Calculated properties

1. hcp Zr: r²SCAN0 lattice constant a 3.259 Å, lattice constant c 5.150 Å [lab value: a = 3.231, c = 5.148 Å (α, hcp, 298 K)]
2. CsLaP$_4$O$_{12}$ [P2$_1$, No. 4]: HSE06+D3 lattice constant a 7.210 Å, lattice constant b 9.249 Å, lattice constant c 8.785 Å, cell angle β 99.17 degrees
3. BaFe$_2$Se$_3$ [Pnma, No. 62]: MS2 lattice constant a 12.078 Å, lattice constant b 5.313 Å, lattice constant c 9.319 Å [lab value: a = 11.883, b = 5.414, c = 9.141 Å (5 K, diffraction, on the paper's own axes)]
4. perovskite KCuF$_3$ [I4/mcm, No. 140]: PBEsol lattice constant a 5.776 Å, lattice constant c 7.835 Å [lab value: a = 5.855, c = 7.852 Å (tetragonal distorted perovskite, X-ray diffraction)]
5. B20 RuGe: vdW-DF-cx lattice constant a 4.837 Å [lab value: a = 4.85 Å (cubic)]
6. cubic Si$_3$N$_4$: HSE06+D3 lattice constant a 7.658 Å [lab value: a = 7.738 Å (spinel-type high-pressure modification)]
7. ReB4 [P63/mmc]: r²SCAN0 lattice constant a 2.909 Å, lattice constant c 10.744 Å [lab value: a = 2.93, c = 10.815 Å (hexagonal, puckered boron layers linked by B2 dumbbells, 300 K, synchrotron powder XRD)]
8. BiVO$_2$(SeO$_3$)$_2$ [P2$_1$/c, No. 14]: revTPSS lattice constant a 6.868 Å, lattice constant b 7.169 Å, lattice constant c 27.247 Å, cell angle β 90.47 degrees
9. LuNi$_2$B$_2$C [I4/mmm, No. 139]: PBEsol lattice constant a 3.426 Å, lattice constant c 10.475 Å [lab value: a = 3.464, c = 10.631 Å (diffraction)]
10. ScSI [Pmmn, No. 59]: vdW-DF3-opt2 lattice constant a 3.881 Å, lattice constant b 5.062 Å, lattice constant c 8.810 Å
11. demicheleite-(Br) (BiSBr): r²SCAN-L lattice constant a 8.332 Å, lattice constant b 4.083 Å, lattice constant c 10.105 Å [lab value: a = 8.155, b = 4.064, c = 9.86 Å (powder X-ray diffraction, on the paper's own axes)]
12. monoclinic KLuW$_2$O$_8$: rev-vdW-DF2 lattice constant a 10.664 Å, lattice constant b 10.276 Å, lattice constant c 7.495 Å, cell angle β 130.81 degrees [lab value: a = 10.576, b = 10.214, c = 7.487 Å (single crystal, single-crystal X-ray diffraction, on the paper's own axes)]
13. CuHg(SeO$_3$)$_2$ [P2$_1$/c, No. 14]: PBE+D3 lattice constant a 7.634 Å, lattice constant b 10.541 Å, lattice constant c 7.442 Å, cell angle β 94.54 degrees
14. USi2 [I41/amd]: optB88-vdW lattice constant a 3.927 Å, lattice constant c 14.272 Å [lab value: a = 3.922, c = 14.154 Å]
15. Er3Al5O12 [Ia-3d]: rVV10 lattice constant a 12.084 Å [lab value: a = 11.98 Å (garnet)]
16. DyCuGe [P6$_3$mc, No. 186]: vdW-DF2 lattice constant a 4.361 Å, lattice constant c 7.508 Å [lab value: a = 4.231, c = 7.179 Å (polycrystal, 300 K, powder XRD)]
17. ScAg$_2$ [I4/mmm, No. 139]: PBEsol lattice constant a 3.501 Å, lattice constant c 8.811 Å [lab value: a = 3.519, c = 8.992 Å (MoSi2 type)]
18. monoclinic TlGaSe$_2$ [C2/c, No. 15]: r²SCAN lattice constant a 10.856 Å, lattice constant b 10.841 Å, lattice constant c 15.801 Å, cell angle β 99.97 degrees [lab value: a = 10.772, b = 10.771, c = 15.636 Å (monoclinic layered, literature crystal structure, on the paper's own axes)]
19. D022 NbAl$_3$ [I4/mmm, No. 139]: r²SCAN+rVV10 lattice constant a 3.829 Å, lattice constant c 8.564 Å [lab value: a = 3.848, c = 8.615 Å (tetragonal)]
20. KV$_2$O$_4$(IO$_3$)$_3$ [Ima2, No. 46]: r²SCAN+D3 lattice constant a 13.772 Å, lattice constant b 10.150 Å, lattice constant c 7.986 Å [lab value: a = 14.136, b = 10.201, c = 8.064 Å (293 K, diffraction, on the paper's own axes)]
21. monoclinic Na$_3$AlF$_6$: HSE06+D3 lattice constant a 5.323 Å, lattice constant b 5.556 Å, lattice constant c 9.303 Å, cell angle β 124.54 degrees [lab value: a = 5.414 Å (monoclinic alpha phase, 295 K, P21/n setting, diffraction, on the paper's own axes)]
22. beta-LiGaO$_2$: rev-vdW-DF2 lattice constant a 5.429 Å, lattice constant b 6.388 Å, lattice constant c 5.052 Å [lab value: a = 5.406, c = 5.013 Å (on the paper's own axes)]
23. LuNi [Pnma]: RPBE lattice constant a 7.044 Å, lattice constant b 4.102 Å, lattice constant c 5.419 Å
24. AuBe5-type ZrNi$_5$ [F$\bar{4}$3m, No. 216]: PBEsol lattice constant a 6.607 Å [lab value: a = 6.71 Å (powder X-ray diffraction)]
25. α-SnS: SCAN lattice constant a 11.227 Å, lattice constant b 3.941 Å, lattice constant c 4.549 Å [lab value: a = 11.201, b = 3.988, c = 4.332 Å (powder XRD, on the paper's own axes)]
26. HoAu$_2$ [I4/mmm, No. 139]: HSE06+D3 lattice constant a 3.625 Å, lattice constant c 8.862 Å [lab value: a = 3.677, c = 8.942 Å (diffraction)]
27. orpiment (As$_2$S$_3$): AM05 (remark: it relaxed far from the starting structure) lattice constant a 4.406 Å, lattice constant b 15.924 Å, lattice constant c 12.118 Å, cell angle β 111.32 degrees [lab value: a = 4.22, b = 9.57, c = 11.46 Å (monoclinic layered orpiment, powder XRD, on the paper's own axes)]
28. Ta2AlC MAX phase [P63/mmc]: revPBE lattice constant a 3.103 Å, lattice constant c 14.019 Å [lab value: a = 3.07, c = 13.8 Å (MAX phase)]
29. KAl3(SO4)2(OH)6 [R-3m]: r²SCAN lattice constant a 6.988 Å, lattice constant c 17.221 Å [lab value: a = 6.983, c = 17.334 Å (alunite, synthesized at 250 C, 104% of stoichiometric water)]
30. chalcopyrite CuInSe2 [I-42d]: r²SCAN lattice constant a 5.803 Å, lattice constant c 11.672 Å [lab value: a = 5.789, c = 11.612 Å (chalcopyrite, 298 K)]
31. Pb3BiV3O12 [Cc]: SCAN lattice constant a 10.758 Å, lattice constant b 15.212 Å, lattice constant c 9.311 Å, cell angle β 125.32 degrees
32. MoSi2-type Hf$_2$Cu [I4/mmm, No. 139]: MS2 lattice constant a 3.137 Å, lattice constant c 10.990 Å [lab value: a = 3.17, c = 11.133 Å (MoSi2 type)]